InGa₃Sb₃As (space group Pm, no. 6); DFT-r2SCAN; D_calc 5.525 g/cm³; ⟨dNN⟩ 2.580 Å; a-axis length 7.112 Å; cell length b 4.323 Å; lattice parameter c 7.470 Å; β angle of the conventional unit cell 90.12 deg
Hf₂TaNbS₄Se₄ (space group C2/m, no. 12); vdW-DF; electronic density of states near the Fermi level (within about 0.4 eV) 0.431 states/eV per atom
α-cristobalite GeO2 (space group P41212), +2% biaxial strain in the (110) plane; DFT-HSE06; calculated E_gap 5.46 eV [experimental value: unstrained GeO2 (rutile, P42/mnm): band gap = 4.6 eV]
La₂Mn₂O₃Te₂ (space group I4/mmm, no. 139); TPSS; calculated Eg (direct) 0.685 eV
LaGa2AlSb4 (space group C2/m); vdW-DF-C09; calculated E_gap 0.00 eV
BaCaAuBi (space group F4̄3m, no. 216); DFT-PBEsol; me* 0.11 m0
HgGa₄P₄Te (space group R3m, no. 160); vdW-DF-cx; electronic density of states near the Fermi level (within about 0.2 eV) 0.077 states/eV per atom
Mg₂Cd₃ZnO₆ (space group C2, no. 5); DFT-PBEsol; calculated Eg (direct) 1.015 eV
Mg₂Pd₂Al (space group Immm, no. 71); DFT-r2SCAN; electronic density of states near the Fermi level (within about 0.2 eV) 0.358 states/eV per atom; Drude plasma energy ħω_p averaged over directions 6.756 eV; direction-averaged ρλ 10.45 10⁻¹⁶ Ω m²
CaCd₂As₂ (space group P3̄m1, no. 164); DFT-r2SCAN; volume per atom 24.3 Å³ per atom [experimental value: volume = 23.99 Å³/atom (diffraction)]
PtAlF6 (space group C2/m); r2SCAN+rVV10; a-axis length 4.974 Å; lattice parameter c 4.921 Å; D_calc 5.817 g/cm³; ⟨dNN⟩ 1.832 Å; β angle of the conventional unit cell 106.5 deg
NbV2 (space group Fd-3m); DFT-HSE06 (remark: doubtful: it includes the strain energy of another functional's geometry); formation energy per atom -0.09 eV atom⁻¹
CuYGe (space group P6₃mc, no. 186); PET-OMAD-S (machine-learned potential); bulk modulus K 90 GPa
NiAu₄Cu (space group P4/mmm, no. 123); r2SCAN+rVV10; volume per atom 15.1 Å³ per atom
half-Heusler NbIrSn; PBEsol+DMFT; long-time d-shell moment in the paramagnet (maximum over sites) 0.000 Bohr magnetons; largest instantaneous d-electron local moment 1.710 Bohr magnetons
IrPt (space group Pmma); HSEsol; volume per atom 14.4 Å³ per atom
Cs₂SbO₃F (space group I4mm, no. 107); DFT-r2SCAN; static dielectric constant κ 9.6
Hf₃SnO₈ (space group P4̄3m, no. 215); DFT-PBEsol (remark: without LO-TO splitting); maximum zone-center phonon frequency (no LO-TO splitting) 713 cm^-1
Rb2LaBiSe4 (space group P2/m); DFT-PBEsol; Debye temperature derived from elastic moduli 197.5 K
A15 Ti₃Pt, (111) biaxial strain, ε = -1%; DFT (LDA); volume per atom 14.9 Å³ per atom [experimental value: unstrained Ti3Pt (Pm-3n): volume = 15.91 Å³/atom (diffraction)]
LaAuPdIn (space group R3m); DFT-PBEsol; volume per atom 22.3 Å³ per atom
Ba₄Po₃Te (space group Pm3̄m, no. 221); LDA (VWN); me* 0.36 m0
CdZn₂S₃ (space group I4̄m2, no. 119), (001) biaxial strain, ε = +3%; GW (G₀W₀@PBE); calculated E_gap 2.52 eV
YRh₂NiB (space group P4/mmm, no. 123); DFT-HSE06; elastic stiffness coefficient c33 314.6 GPa; elastic stiffness coefficient c44 67.51 GPa; VRH Poisson's ratio 0.299; polycrystalline P-wave velocity 5.883 km/s; polycrystalline transverse sound velocity 3.152 km/s; Debye temperature derived from elastic moduli 437.4 K
HfCoGe2 (space group P4/nmm), +4.5% biaxial strain in the (110) plane, other dimensions held; r2SCAN+rVV10; electronic density of states near the Fermi level (within about 0.2 eV) 0.469 states/eV per atom; energy difference ΔE with respect to the unstrained lattice 62.02 meV atom⁻¹; average in-plane stress (tensile positive) 12.76 GPa
BePb₂Sn₃Te₆ (space group C2/m, no. 12); BEEF-vdW (remark: doubtful: it includes the strain energy of another functional's geometry); formation energy per atom -0.21 eV atom⁻¹
Mg2ScPd2 (space group C2/m), +0.8% uniaxial strain along [001]; HISS+SOC (remark: doubtful: it relaxed to a cell whose proportions differ from the given one's by over 8%); volume per atom 17.8 Å³ per atom
HfTaPt₁₀ (space group C2/m, no. 12); MS1; electronic density of states near the Fermi level (within about 0.4 eV) 0.745 states/eV per atom
RbKAgP (space group P2₁/m, no. 11); DFT-PBEsol; calculated E_gap 1.14 eV
BaLuF₅ (space group P4/mmm, no. 123); DFT (LDA); me* 0.65 m0
WPt₂In (space group P4/mmm, no. 123); DFT-HSE06; electronic density of states near the Fermi level (within about 0.2 eV) 0.430 states/eV per atom; Hill shear modulus 57.16 GPa; polycrystalline Young's modulus (Hill) 157.6 GPa; elastic stiffness coefficient c11 309.8 GPa; elastic stiffness coefficient c12 158.4 GPa; elastic stiffness coefficient c13 175.7 GPa
AgLi₂PS₄ (space group I4̄2m, no. 121), +2.25% shear, axes [100] and [001]; DFT-HSE06 (remark: without LO-TO splitting); maximum zone-center phonon frequency (no LO-TO splitting) 546 cm^-1